Task: estimate the r2SCAN meta-GGA result for SrKCO3F [P-6m2, no. 187] (uniaxial [0001] strain of +3%) (remark: without LO-TO splitting).
Answer: top optical phonon 1442 cm-1

Task: estimate the SCAN result for TaNbB2 [P4/mmm, no. 123].
Answer: density of states within about 0.2 eV of the Fermi level 0.184 states/eV per atom and mean Fermi velocity 5.448 10⁵ m/s

Task: estimate the PBE0 result for ZnCd2MgS4 [Cm, no. 8].
Answer: theoretical smallest direct gap 3.510 eV

Q: What does LAK give for TiSiC2 [P63mc, no. 186] (uniaxial [0001] strain of -3%)?
A: The theoretical smallest direct gap is 1.721 eV.

Task: estimate the LDA+U result for CdCoO2 [R-3m].
Answer: net moment 0.8 μB/atom

Task: estimate the DFT (PBEsol) result for ZrAl2SrO6 [R32, no. 155].
Answer: energy of formation -3.1 eV/atom

Task: estimate the revPBE result for titanium orthosilicate [Cmmm, no. 65].
Answer: volume 10 Å³/atom

Q: What does PBE+D3(BJ) give for W4Se7Te [P3m1, no. 156]?
A: The volume is 20 Å³/atom.

Q: What does LAK give for Hf5C2N3 [R-3m, no. 166]?
A: The density of states within about 0.2 eV of the Fermi level is 0.209 states/eV per atom.

Q: What does r2SCAN meta-GGA give for Mn3Mg2LiO8 [R3m, no. 160]?
A: The largest spin moment on one atom is 3.280 μB.

Q: What does DFT (PBE) give for tungsten mononitride [P63mc, no. 186] (wurtzite input cell)?
A: The density of states within about 0.2 eV of the Fermi level is 0.670 states/eV per atom and the mean Fermi velocity is 4.016 10⁵ m/s.

As measured, unstrained Cu4Nb5Si4 (I4/m) has a volume of 14.38 Å³/atom (diffraction).
Task: estimate the DFT (PBE) result for Cu4Nb5Si4 [I4/m, no. 87] (-0.5% (001) biaxial strain).
Answer: volume 14 Å³/atom

Q: What does CHGNet 0.3.0 (machine-learned potential) give for rocksalt vanadium(IV) carbide?
A: The elastic constant C11 is 247.2 GPa, the elastic constant C12 is 294.9 GPa and the elastic constant C44 is 36.79 GPa.

Q: What does DFT (PBE) give for NbTa2HfC4 [Cmmm, no. 65] (uniaxial [100] strain of -1.5%)?
A: The density of states within about 0.2 eV of the Fermi level is 0.317 states/eV per atom, the energy relative to the unstrained cell is 3.810 meV/atom and the uniaxial stress, positive in tension is -7.304 GPa.

Task: estimate the PET-MAD-S 1.6 (machine-learned potential) result for GePb5C2 [R3m, no. 160].
Answer: energy of formation 0.8 eV/atom

Q: What does DFT (PBEsol) give for SnC3O8 [C2, no. 5]?
A: The volume is 9 Å³/atom.

Task: estimate the PBE0@PBE result for LuCs3Cl3Br3 [R3m, no. 160] (pressurized to 1 GPa).
Answer: theoretical smallest direct gap 6.474 eV

Q: What does PW91 give for Pd2Ge [Pnma, no. 62] (remark: doubtful: it includes the strain energy of another functional's geometry)?
A: The energy of formation is -0.5 eV/atom.

Task: estimate the DFT (PBEsol) result for NiPdPtRu [Pmmm, no. 47].
Answer: volume 13 Å³/atom

Task: estimate the DFT (PBE) result for AlScSi2O7 [C2, no. 5].
Answer: mean electron mass 1.96 m_e

Q: What does MACE-MPA-0 (machine-learned potential) give for CaCu5-type Co5La (+1.5% (0001) biaxial strain)?
A: The energy relative to the unstrained cell is 2.924 meV/atom and the mean in-plane stress, positive in tension is 2.102 GPa.

Q: What does r2SCAN+rVV10 give for GaInSeTe [P-3m1, no. 164] (+2% (0001) biaxial strain) (remark: doubtful: the gap is so narrow that the bands may be crossed or inverted)?
A: The theoretical band gap is 0.1 eV.

Task: estimate the DFT (PBEsol) result for NiW3 [Pm-3m, no. 221].
Answer: density of states within about 0.2 eV of the Fermi level 0.768 states/eV per atom, mean Fermi velocity 5.436 10⁵ m/s and elastic constant C44 162.7 GPa

When Au (Fm-3m) is measured, the band gap is 0 eV (a metal, no gap).
Task: estimate the r2SCAN meta-GGA result for hcp gold (relaxed from hcp).
Answer: theoretical band gap 0.0 eV